Computed values

crystal & symmetry & case & theory & remark & result & expt. \\
\hline
Ti2Nb3Co4CuGe5 & I-4m2 & temperature: 300 & r²SCAN & - & lattice thermal conductivity along the most conductive direction at 300 K (BTE, r2SCAN) 22.12 W/m-K; isotopically pure average lattice thermal conductivity at 300 K (r2SCAN, BTE) 20.60 W/m-K; 4ph scattering rate Γ_4ph normalised by the total rate for heat-carrying modes at 300 K (BTE with r2SCAN force constants) 3.6 %; mean free path above which phonons carry half of the heat at 300 K (Boltzmann transport, r²SCAN) 51.2 nm; r2SCAN-BTE κl ∥ a at 300 K 22.12 W/m-K; lattice thermal conductivity along the b axis at 300 K (BTE, r2SCAN) 22.12 W/m-K & - \\
TiZrCa2O6 & P21/c & - & r²SCAN & without LO-TO splitting & highest optical phonon frequency at Γ 789 cm^-1 & - \\
Ta2SrSi4O14 & Pc & - & at 0 K, r²SCAN & - & maximum clamped Pockels coefficient r^S 40.20 pm/V; n³r^S in the optimum orientation 241.9 pm/V; maximum ratio of clamped n³r to the dielectric constant in the field direction 10.39 pm/V & - \\
super-tetragonal FeBiO3 & - & - & PBEsol+DMFT at 600 K with no U on the anions, paramagnetic, at long wavelengths & - & n(ω→0) from DMFT 2.46 & FeBiO3 (R3c): refractive index 3.22 (at 600 nm, 298 K, polycrystalline film, spectroscopic ellipsometry) \\
Ba6Pb10Zr5O16S10 & I4/mmm & - & r²SCAN & - & average volume per atom 20.2 Å³/atom & - \\
YBeAl & P-6m2 & - & GGA-PBEsol & - & average volume per atom 18.5 Å³/atom & - \\
SnTi3Cu4Na8O16 & P-1 & - & r²SCAN+U, with HSE06's ε∞ & - & top of the phonon spectrum at Γ with the LO–TO correction applied 678 cm^-1; zero-frequency birefringence 2.85 & - \\
Ta10Co10AlGe9 & P-4 & (211) surface, no spin & r²SCAN & - & surface energy σ 2.45 J/m2 & - \\
CuAl2-type NiTa2 & - & - & r²SCAN & - & average volume per atom 15.4 Å³/atom & volume 15.69 Å³/atom (diffraction) \\
chalcopyrite MgSiN2 & - & - & r²SCAN+rVV10 & - & average volume per atom 10.5 Å³/atom & - \\
TaV3O10 & P1 & - & r²SCAN+U & - & average volume per atom 10.7 Å³/atom & - \\
FeMnGe2(101) surface & P21 & - & r²SCAN & - & surface energy σ 0.83 J/m2 & - \\
YAsO4 & P21/c & - & r²SCAN & - & degree of cancellation of the positive thermal expansivity contribution by negative-γ phonon modes at T = 300 K (r2SCAN meta-GGA) 2 %; r2SCAN full-QHA average linear CTE at 300 K 7.0 ppm/°C & - \\
Zn8N8H16ClF7 & P1 & - & r²SCAN & - & average volume per atom 10.5 Å³/atom & - \\
Cu2O4Se & P21/c & - & r²SCAN+U & - & average volume per atom 12.6 Å³/atom & - \\
Hf2TeSe2S & P2/m & temperature: 300, bands: hse06, doping: 20 & r²SCAN's bands fitted to HSE06's (with spin-orbit coupling) & - & signed HSE06+SOC energy gap of the underlying bands (negative = overlap) 0.21 eV & - \\